At the DFT (LDA) level, KNbO3 [P4mm] shows an average volume per atom of 12.4 Å³ per atom. In experiments on KNbO3 (P4mm), the volume is 12.98 Å³/atom (diffraction).

At the PBE0 level, Pb4IBr7 [Cm] shows a computed lowest direct bandgap of 4.084 eV.

According to RPBE, a sheet of GaAs (remark: doubtful) has a density of states within about 0.2 eV of the Fermi energy of 0.099 states/eV per atom.

According to DFT-PBE, Y3Sc4InN8 (yttrium scandium indium nitride) [Pm] has a formation energy of -1.52 eV atom⁻¹.